DFT results

compound; space group; case; method; remark; result; observed
Mo2O3; R-3c, no. 167; -; vdW-DF3-opt1; -; density of states within about 0.4 eV of the Fermi energy 0.176 states/eV per atom; -
Mg4GeS5; I4, no. 79; -; DFT (PBEsol); -; "stiffness matrix element C13 34.32 GPa; stiffness matrix element C33 153.6 GPa; stiffness matrix element C44 44.55 GPa; Poisson's ratio (Voigt–Reuss–Hill average) 0.227; longitudinal sound speed in the polycrystalline material 6.824 km/s; S-wave velocity of the polycrystalline material 4.054 km/s"; -
BaCa8P6; R-3, no. 148; -; DFT (PBEsol); -; "Γ-point frequency of the computational cell's topmost phonon branch 283.3 cm-1; hole effective mass (harmonic mean over directions) 0.630 m_0"; -
m-LaNbO4; -; -; DFT (PBEsol); -; "cell length a 7.234 Å; b 11.40 Å; lattice constant c 5.148 Å; theoretical density 6.046 g/cm^3; avg. NN distance rNN 1.974 Å; angle β between the conventional lattice vectors a and c 130.1 °"; a = 5.558, b = 11.529, c = 5.201 Å (monoclinic fergusonite, 300 K, I2/a setting, powder XRD, on the paper's own axes), density = 5.906 g/cm³ (monoclinic, powder, X-ray density, XRD unit cell)
BaCuZnAs2; I-4m2, no. 119; -; r2SCAN meta-GGA; -; calculated energy gap 0.00 eV; -
Ag2Ga2S3Te; C2; +1.5% biaxial strain in the (010) plane, other dimensions held; HSE06 hybrid DFT; -; "avg. NN distance rNN 2.424 Å; shortest Ag–neighbor distance in the first coordination shell 2.591 Å; distance from silver to the furthest atom in its first coordination sphere 2.794 Å"; -
CrMnCoSi; F-43m; -; DFT (PBEsol); doubtful; formation enthalpy -0.36 eV atom⁻¹; -
MgTiIrAl; F-43m, no. 216; +2.4% equibiaxial strain in (001); MACE-MPA-0 (machine-learned potential); -; volume 15.6 Å³/atom; -
CsTiO6I; P312; -3% biaxial strain in the (0001) plane; DFT (PBEsol); without LO-TO splitting; ω_max(Γ) 692 cm-1; -
ScSb3Se6; R3m, no. 160; -; rVV10; -; lowest Γ-point phonon frequency excluding acoustic modes (imaginary reported as negative) 20.12 cm-1; -
LaFe2Ge2; I4/mmm, no. 139; +0.8% strain applied along the [100] axis; HSE06 hybrid DFT; -; volume 17.1 Å³/atom; -
Na3AlAs2; Ibam; -; r²SCAN+D3(BJ)-ATM; -; formation enthalpy -0.66 eV atom⁻¹; -
LuCo2Ge2; I4/mmm, no. 139; -3% strain applied along the [001] axis; HSE06 hybrid DFT; -; lowest Γ-point phonon frequency excluding acoustic modes (imaginary reported as negative) 116.1 cm-1; -
Ge3C; P3m1, no. 156; -; r2SCAN meta-GGA; -; formation enthalpy 0.57 eV atom⁻¹; -
RuPt; P4/nmm, no. 129; -; MS1; -; "density of states within about 0.2 eV of the Fermi energy 0.816 states/eV per atom; average electron speed at the Fermi level 5.626 10⁵ m/s"; -
CaLa2ZrO6; R3, no. 146; -; SevenNet-l3i5 (machine-learned potential); -; lowest Γ-point phonon frequency excluding acoustic modes (imaginary reported as negative) 109.3 cm-1; -